Computed values

Formula & Symmetry & System & Method & Remark & Volume [Å³ per atom] & experiment \\
\hline
ZnCdS2 & P-4m2 & - & SevenNet-l3i5 (machine-learned potential) & - & 23.0 & - \\
O$_{5}$Ta$_{2}$ & Pmmn & P = 10 GPa & BEEF-vdW & - & 13.6 & O5Ta2 (Pmmm) at ambient pressure: volume 12.73 Å³/atom (diffraction) \\
Br$_{2}$Cl$_{2}$K$_{2}$O$_{2}$Os & Fmmm & - & r²SCAN+D3(BJ)-ATM & - & 24.6 & - \\
AuCaCu$_{4}$ & F$\bar{4}$3m & - & WC & - & 14.7 & - \\
LaIr & C2/m & - & AM05 & - & 29.6 & - \\
ClInS & P2$_{1}$/m & - & PET-OMat-S+D3(BJ) (machine-learned potential) & doubtful: it relaxed to a cell whose proportions differ from the given one's by over 8% & 26.0 & - \\
BaHfN$_{2}$ & P4/nmm & - & HSE06 & - & 17.9 & - \\
H$_{4}$PtSr$_{2}$ & I4/mmm & - & BEEF-vdW & - & 15.4 & - \\
Ge$_{6}$SSe$_{2}$Te$_{3}$ & C2 & - & r2SCAN & - & 25.5 & - \\
As$_{4}$Mg$_{5}$Sr & P$\bar{3}$m1 & - & PET-OMAD-S (machine-learned potential) & - & 22.7 & - \\
PdAl2 & Fm-3m & +3.6% biaxial strain in the (001) plane & MEAM (force field) & - & 16.2 & - \\
AgYZn & P$\bar{6}$m2 & - & optB86b-vdW & - & 20.7 & - \\
S$_{2}$Te & P$\bar{3}$m1 & (0001) plane strained biaxially by -3% & r²SCAN+D3(BJ) & - & 23.5 & - \\
Co$_{3}$Mn$_{4}$Pt & Im$\bar{3}$m & - & r2SCAN & - & 12.5 & - \\
Cu$_{2}$GeMgTe$_{4}$ & I$\bar{4}$2m & P = 6 GPa & LDA & - & 24.9 & - \\
AuBiLaNa & F$\bar{4}$3m & - & r2SCAN & - & 27.7 & - \\
BaCuSe$_{3}$Y & P2$_{1}$/m & - & r2SCAN & - & 27.2 & - \\
GaLiS$_{4}$Zn$_{2}$ & I$\bar{4}$2m & P = 10 GPa & MACE-MPA-0 (machine-learned potential) & - & 17.9 & - \\
V3In & Pm-3n & - & BEEF-vdW & - & 15.4 & - \\
Cd$_{3}$Mg$_{2}$S$_{5}$ & R3m & (0001) plane strained biaxially by -0.75% & PET-OMAD-S (machine-learned potential) & - & 23.7 & - \\
InSiTe$_{3}$ & P$\bar{3}$1m & (0001) plane strained biaxially by +1.6% & LDA & - & 30.0 & - \\
Hf$_{2}$InMo & P4/mmm & P = 4 GPa & SCAN & - & 19.0 & - \\
AsSr$_{2}$ & I4/mmm & - & HSEsol & - & 31.9 & - \\
Mg$_{5}$O$_{6}$Zn & R32 & - & rigid-ion Morse (force field) & - & 11.2 & - \\